{"compound": "In₂MgZr", "space_group": "P4/mmm", "method": "DFT-r2SCAN", "mean atomic volume [A^3/atom]": 22.2}
{"compound": "dehydroxylated pyrophyllite (Al₂O₁₁Si₄)", "observed": "volume 13.02 Å³/atom (diffraction)", "method": "DFT-PBE", "mean atomic volume [A^3/atom]": 14.4}
{"compound": "NaNi2O4", "space_group": "P21/m", "method": "r2SCAN+U", "mean atomic volume [A^3/atom]": 10.9}
{"compound": "BiFeIrO₆", "space_group": "P312", "method": "r2SCAN+U", "mean atomic volume [A^3/atom]": 12.6}